DFT results

Q: What does r2SCAN meta-GGA give for InS (indium monosulfide) in Pnnm?
A: The unit-cell edge length a is 4.707 Å, the lattice parameter b is 10.66 Å and the length of lattice vector c is 3.964 Å.
As measured, InS (Pnnm) has a = 4.451, b = 10.65, c = 3.946 Å (orthorhombic, single crystal, 275 K, single-crystal X-ray diffraction, on the paper's own axes).

Q: What does DFT (PBEsol) give for Mn on the Hf site in cubic hafnium(IV) nitride in I-43d (8.33% Mn)?
A: The unit-cell edge length a is 6.640 Å, the average bond length at the dopant site (8 nearest neighbors) is 2.290 Å and the volume change per atom is -0.504 %.

Q: What does r2SCAN meta-GGA give for Au on the Ag site (next to 1 Ag and 11 Pt) in Pt13Ag3 in Amm2 (1 in 6)?
A: The unit-cell edge length a is 7.909 Å, the lattice parameter b is 7.966 Å, the length of lattice vector c is 7.912 Å, the average bond length at the dopant site (12 nearest neighbors) is 2.821 Å and the volume change per atom is 0.117 %.

Q: What does r2SCAN meta-GGA give for Al on the Si site in ZnIn2SiO6 in R-3 (1 in 4)?
A: The unit-cell edge length a is 5.286 Å, the length of lattice vector c is 13.06 Å, the average bond length at the dopant site (6 nearest neighbors) is 1.901 Å and the volume change per atom is 1.242 %.

Task: estimate the r2SCAN meta-GGA result for S on the O site in Ba2ScAuO6 in Fm-3m (1 in 24).
Answer: unit-cell edge length a 8.276 Å, average bond length at the dopant site (2 nearest neighbors) 2.284 Å and volume change per atom 3.217 %

Task: estimate the HSE06 hybrid DFT result for RaSr2F6 in I4/mmm.
Answer: unit-cell edge length a 4.225 Å, length of lattice vector c 18.24 Å, density ρ 5.257 g/cm³, average nearest-neighbor distance 2.569 Å and minimum nearest-neighbour distance 2.546 Å

Task: estimate the DFT (PBEsol) result for Mn on the Mg site in Ca2MgNi4Sb3 in P-4m2 (1 in 4).
Answer: unit-cell edge length a 4.260 Å, length of lattice vector c 10.24 Å, average bond length at the dopant site (4 nearest neighbors) 2.405 Å and volume change per atom -0.838 %

Task: estimate the r2SCAN meta-GGA result for Ni on the Mg site in magnesium aluminate spinel in Fd-3m (1 in 8).
Answer: unit-cell edge length a 8.083 Å, average bond length at the dopant site (4 nearest neighbors) 1.944 Å and volume change per atom -0.038 %